When LiSrCuF6 [P312] is calculated with DFT (LDA), the bulk modulus B is 75 GPa. We ran DFT (LDA) on SnBi2S2Te2 [R3m] and found that its ΔHf is -0.32 eV per atom. We ran hybrid DFT (HSE06) on Y2SeS2 [C2/m] and found that its theoretical bandgap energy is 2.15 eV. When beta-TeO3 (at 2 GPa) is calculated with HSEsol, the theoretical bandgap energy is 2.97 eV. Experimentally, TeO3 (R-3c) at ambient pressure has an optical gap of 3.1 eV (at an unstated temperature, by diffuse reflectance). When Be5Pt [F-43m] (shear strain of +1.12% between the [001] and [110] directions) is calculated with DFT (PBEsol) (remark: without LO-TO splitting), the highest-frequency Γ mode without LO–TO splitting is 888 cm^-1. We ran DFT (PBEsol) on VFeRhPt [Pmmm] (remark: doubtful) and found that its ΔHf is -0.40 eV per atom. We ran DFT (r2SCAN) on Ba3Sr2SnS6 [C2] and found that its minimum optical phonon frequency ω_min at the Γ point (imaginary modes negative) is 23.38 cm^-1, its ⟨ε∞⟩ is 5.105 and its isotropically averaged refractive index n(λ → ∞) is 2.260. When AlB2-type ScB2 (under biaxial strain of +1.6% in the (0001) plane, other dimensions fixed) is calculated with DFT (PBEsol), the avg. NN distance rNN is 2.067 angstrom, the minimum distance from Sc to its nearest neighbors is 2.532 angstrom and the longest Sc–neighbour distance in the first coordination sphere is 2.532 angstrom. When K2HfRuO6 [Fm-3m] (lattice fixed to that of K2NbRuO6) is calculated with DFT (r2SCAN), the mean density of states in a window of roughly ±0.2 eV centred on EF is 0.489 states/eV per atom. We ran hybrid DFT (HSE06) on BaCuO4 [P-1] and found that its cell volume per atom is 14.5 Å3/atom. When half-Heusler NaCdAs is calculated with PET-MAD-S 1.6 (machine-learned potential) (remark: without LO-TO splitting), the highest-frequency Γ mode without LO–TO splitting is 205 cm^-1. When Pd3Zn [I4/mmm] is calculated with DFT (r2SCAN), the density ρ is 10.98 g/cm^3, the avg. NN distance rNN is 2.731 angstrom, the unit-cell edge length a is 3.898 angstrom, the unit-cell parameter c is 7.655 angstrom and the mean Zn-site bond distance (CN = 12) is 2.740 angstrom.